Computed values

According to GGA-PBEsol, cadmium cyanamide [I-42d] (+1.5% (100) biaxial strain) has a volume of 16.6 Å^3/atom. As measured, unstrained CdCN2 (R-3m) has a volume of 13.10 Å³/atom (diffraction).
According to r2SCAN meta-GGA, InSn2 [Fmmm] has a D(E) averaged from about 0.2 eV below to about 0.2 eV above EF of 0.470 states/eV per atom and an average electron speed at the Fermi level of 12.48 10⁵ m/s.
At the PET-OMat-S (machine-learned potential) level, L10 PtV (-1% (001) biaxial strain) (remark: without LO-TO splitting) shows a maximum zone-center phonon frequency (no LO-TO splitting) of 223 cm⁻¹.
According to GGA-PBEsol, Al6As5Sb [Pmm2] has a formation energy of -0.37 eV per atom.